Formula & Space group & System & Method & Remark & Result & experimental value \\
\hline
tetragonal Pb$_{2}$TiBeCa & P4/nmm & (100) face, 6.7 Å film & SevenNet-0 (machine-learned potential) & - & surface energy 0.6 J/m² & - \\
Al2BP3 & I-4m2 & neutral B vacancy, 30-atom cell & PBE & - & theoretical widest gap near the Fermi level 0.991 eV; theoretical gap between filled and empty levels 0.000 eV & - \\
monoclinic ordered NbAs$_{1.5}$P$_{0.5}$ & Cm & (010) face, 6.7 Å film & PET-OMAD-S (machine-learned potential) & - & surface energy 1.7 J/m² & - \\
alpha-MoB$_{2}$ & - & neutral missing B atom, 24-atom cell & r2SCAN & - & mean outward shift of the defect site's first shell of neighbours -0.019 Å; largest shift of a host atom 0.099 Å & - \\
brookite TiO2 & Pbca & (010) surface, 13.8 Å film & rSCAN & - & ionization energy 8.2 eV & TiO2 (anatase, I41/amd): ionisation energy = 7.3 eV (valence band maximum relative to vacuum) \\
In2PAs & R3m & (11-20) surface, 10.6 Å film & PBEsol & - & surface energy 0.6 J/m² & - \\
monoclinic PdSeS & P2$_{1}$/c & (010) face, 5.7 Å film & PBE & doubtful: it includes the strain energy of another functional's geometry & surface energy 0.3 J/m² & - \\
NiRu & - & (100)-oriented film, about 8 Å thick ({111} on the underlying cubic axes), with Co for the outermost Ni & PBEsol & - & magnetic moment 0.5 μB per atom & - \\
hexagonal Ni$_{3}$Hf & P6$_{3}$/mmc & (0001) face, 8.6 Å film & r2SCAN & - & work function 4.8 eV & - \\
Cd6SeS2Te3 & P31m & - & HSEsol & - & theoretical band gap 0.9 eV & - \\
cubic Rh$_{4}$MgCaO$_{8}$ & F$\bar{4}$3m & - & SevenNet-0 (machine-learned potential) & - & bulk modulus 153 GPa & - \\
rhombohedral Zr$_{3}$Ge$_{3}$N$_{8}$ & R$\bar{3}$m & - & HSE06@PBE & - & theoretical widest gap near the Fermi level 2.404 eV; theoretical gap between filled and empty levels 2.404 eV & - \\
monoclinic Ni$_{4}$Fe$_{3}$ & C2/m & - & EAM (force field) & - & lowest optical phonon at the zone centre (negative if imaginary) 110.9 cm⁻¹ & - \\
hexagonal PtLi & P$\bar{6}$m2 & (11$\bar{2}$0) face, 8.3 Å film & RPBE & - & work function 3.7 eV & - \\
orthorhombic ordered Hf$_{0.5}$Ti$_{0.5}$O$_{2}$ & Pmma & (100) face, 5.8 Å film & r2SCAN & - & ionization energy 6.8 eV & - \\
trigonal In$_{3}$P$_{2}$Sb & P3m1 & Te replacing Sb, 1 in 4 & PBE & - & lattice constant a 4.387 Å; lattice constant c 10.80 Å; mean distance from the doped site to its 4 nearest neighbours 2.920 Å; change in volume per atom 1.290 % & - \\
Ti & P6/mmm & - & MEAM (force field) & - & volume 18 Å³ per atom & Ti (P63/mmc): volume = 17.66 Å³/atom (diffraction) \\
tetragonal Ga$_{2}$Pt & I4/mmm & Zn replacing Ga, under -0.8% of biaxial strain in the (001) plane, 25% Zn & PBEsol & - & density of states within about 0.4 eV of the Fermi level 0.359 states/eV per atom & - \\
VW2Si6 & Immm & (001) surface, 19.0 Å film & r2SCAN & - & density of states within about 0.2 eV of the Fermi level 0.416 states/eV per atom & - \\
monoclinic ordered Li$_{4}$Sr$_{0.5}$Ca$_{0.5}$B$_{2}$O$_{6}$ & P2/m & - & PBE & - & volume 11 Å³ per atom & - \\
Ga3Sn & Cm & Cd substituting for Ga (site 1 of 3), 1 in 24 & r2SCAN & doubtful: it includes the strain energy of another functional's geometry & substitution energy 0.2 eV & - \\
hexagonal ordered Ge$_{1.5}$Si$_{1.5}$N$_{4}$ & P$\bar{6}$ & neutral interstitial Li atom, 28-atom cell, from the pure elements & r2SCAN & doubtful: it includes the strain energy of another functional's geometry & formation energy 1.6 eV & - \\
Cu & - & (0001)-oriented film, about 13 Å thick, with Ir for the outermost Cu & PBE & - & density of states within about 0.2 eV of the Fermi level 0.759 states/eV per atom & - \\
rhombohedral WVZrC$_{2}$ & R3m & (11$\bar{2}$0) face, 7.7 Å film & SevenNet-l3i5 (machine-learned potential) & - & surface energy 3.1 J/m² & - \\
tetragonal TeMoO$_{6}$ & P4cc & - & PBE & - & theoretical band gap 0.0 eV & - \\
orthorhombic CaSeO$_{3}$ & Pnma & (110) face, 7.8 Å film & HSE06@PBE & - & ionization energy 7.1 eV & - \\
BN & - & 2D sheet & HSE06 & - & ionization energy 6.7 eV & - \\
InAgCs$_{2}$Cl$_{6}$ double perovskite & - & - & PBEsol & - & lattice constant a 10.38 Å & a = 10.47 Å (cubic double perovskite (elpasolite), 300 K, powder XRD) \\
rhombohedral ordered Sn$_{0.5}$Ge$_{0.5}$S$_{0.5}$Te$_{0.5}$ & R3m & Sb replacing Te, 1 in 7 & r2SCAN & - & substitution energy 0.7 eV & - \\
CuPt-ordered In$_{0.5}$Ga$_{0.5}$Sb & - & (11$\bar{2}$0) face, 4.4 Å film & LDA & - & ionization energy 5.0 eV & - \\
PbSiGe2 & Cm & (010) surface, 8.4 Å film & LDA & doubtful: it includes the strain energy of another functional's geometry & surface energy 0.9 J/m² & - \\
hexagonal ordered Hf$_{0.5}$Zr$_{0.5}$ & P$\bar{6}$m2 & Ta replacing Zr, under +2% of biaxial strain in the (0001) plane, 1 in 18 & PBE & - & density of states within about 0.4 eV of the Fermi level 0.991 states/eV per atom & - \\